Compound; Symmetry; Method; Result; measured
triclinic CoSc6Br10; P-1; r2SCAN+rVV10; "∂Eg/∂p -18.3 meV/GPa; computed slope of Eg versus the natural logarithm of volume 0.52 eV; computed volume deformation potential of the minimum direct band gap 0.40 eV; log-log slope of magnetic moment versus volume 0.42; bulk modulus of elasticity 28.4 GPa"; -
monoclinic KCd2MoF8; P2/m; r2SCAN+U; "valence-band effective DOS at 300 K 8.5e+20 cm⁻³; splitting between the top valence band and the next same-spin band 0.04 eV; energy distance to the opposite-spin VBM 1.87 eV"; -
La3Cu2In3; P-62m; DFT-r2SCAN; "Bader partial charge averaged over La sites 1.30 e; Bader partial charge averaged over Cu sites -0.91 e; Bader partial charge averaged over In sites -0.69 e"; -
SrZnSnF6; P312; DFT-HSE06; computed bandgap energy 4.75 eV; -
triclinic AuNp(PO4)2; P-1; r2SCAN+U; "formation energy relative to the convex hull 102 meV per atom; ρ 4.95 g/cm3"; -
KGaAl2Br8; R-3; DFT-HSE06; computed bandgap energy 4.62 eV; -
triclinic C22H13BrO3; P-1; r2SCAN+rVV10; "Bader volume averaged over C sites 9.4 Å3; Bader volume averaged over H sites 6.6 Å3; Bader volume averaged over O sites 18.2 Å3; Bader volume averaged over Br sites 35.9 Å3"; -
trigonal YGaSi; P3m1; DFT-r2SCAN; formation enthalpy -0.70 eV per atom; -
cubic Ba2MgIrO6; Fm-3m; DFT-r2SCAN; bulk elastic modulus 134 GPa; -
Cs2TmTe3O12; R-3m; DFT-r2SCAN; V/N 16.0 Å³ per atom; -
RbAcCr2O8; P-3m1; DFT-HSE06; computed bandgap energy 4.29 eV; -
inverse spinel Co2TiO4; Imma; r2SCAN+U; "∂Eg/∂p -18.3 meV/GPa; computed slope of Eg versus the natural logarithm of volume 3.20 eV; computed volume deformation potential of the minimum direct band gap 2.86 eV; log-log slope of magnetic moment versus volume 0.11; bulk modulus of elasticity 174 GPa"; Co2TiO4 (alloy, Fd-3m): bulk modulus 175.5 GPa (295 K, synchrotron X-ray diffraction in a diamond cell with neon)
Hg2As3Br; C2/c; DFT-r2SCAN; r²SCAN energy gap without spin-orbit interaction 1.19 eV; -
trigonal SrPtTeO6; P312; DFT-r2SCAN; r²SCAN energy gap without spin-orbit interaction 2.72 eV; -
C15H13NO; Cc; r2SCAN+rVV10; "dNN(H–N) 1.02 angstrom; dNN(C–H) 1.08 angstrom; dNN(C–O) 1.23 angstrom; C–C nearest-neighbor distance 1.38 angstrom"; -
Mg3Cu8In; R3m; DFT-r2SCAN; "free-carrier plasma frequency 6.21 eV; root-mean-square Fermi velocity 7.25 ×10⁵ m/s; product of resistivity and mean free path 10.5 ×10⁻¹⁶ Ω m²; smallest principal plasma frequency 5.97 eV; plasma frequency along the direction where it is highest 6.67 eV; product of bulk resistivity and mean free path (ρ0λ) along the optimal axis 9.10 ×10⁻¹⁶ Ω m²"; -